Simulation summary

trigonal TiNi$_{3}$Sb$_{4}$ (space group #164)
functional: r²SCAN+rVV10
magnetic moment per atom: 0.00 Bohr magnetons per atom

tetragonal Fe$_{5}$Co$_{6}$Si$_{4}$ (space group #115)
functional: DFT-r2SCAN
magnetic moment per atom: 1.33 Bohr magnetons per atom

LiCoAsO4 (space group Pnma)
functional: r²SCAN+U
magnetic moment per atom: 0.00 Bohr magnetons per atom

triclinic BeGaSiP$_{3}$ (space group #1)
functional: r²SCAN+rVV10
magnetic moment per atom: 0.00 Bohr magnetons per atom

BaP3 (space group C2/m)
functional: DFT-r2SCAN
magnetic moment per atom: 0.00 Bohr magnetons per atom

monoclinic ZnSnWSe$_{5}$ (space group #5)
functional: r²SCAN+rVV10
magnetic moment per atom: 0.00 Bohr magnetons per atom

monoclinic Y$_{2}$Ti$_{3}$B$_{2}$ (space group #13)
functional: DFT-r2SCAN
magnetic moment per atom: 0.02 Bohr magnetons per atom

monoclinic CuBi (space group #14)
functional: DFT (LDA)
magnetic moment per atom: 0.00 Bohr magnetons per atom

rhombohedral Rb$_{3}$ZnSbSe (space group #160)
functional: DFT-r2SCAN
magnetic moment per atom: 0.00 Bohr magnetons per atom

trigonal Ni$_{2}$Pd$_{3}$Cu (space group #164)
functional: DFT-r2SCAN
magnetic moment per atom: 0.42 Bohr magnetons per atom

orthorhombic MgBeH$_{4}$ (space group #62)
functional: HSEsol
magnetic moment per atom: 0.00 Bohr magnetons per atom

orthorhombic Fe$_{4}$Ni$_{2}$Pt (space group #65)
functional: DFT-r2SCAN
magnetic moment per atom: 1.92 Bohr magnetons per atom

In3AlBi4 (space group #215)
functional: DFT-PBEsol
magnetic moment per atom: 0.00 Bohr magnetons per atom

orthorhombic Mn$_{2}$Rh$_{2}$S$_{5}$ (space group #29)
functional: r²SCAN+rVV10
magnetic moment per atom: 0.00 Bohr magnetons per atom

full-Heusler Co$_{2}$FeSi
functional: DFT-r2SCAN
magnetic moment per atom: 1.50 Bohr magnetons per atom
experiment: saturation moment per atom = 1.492 μB (L2_1 Heusler, 5 K, SQUID magnetometry)

Ga7C (space group Fmm2)
functional: DFT-r2SCAN
magnetic moment per atom: 0.00 Bohr magnetons per atom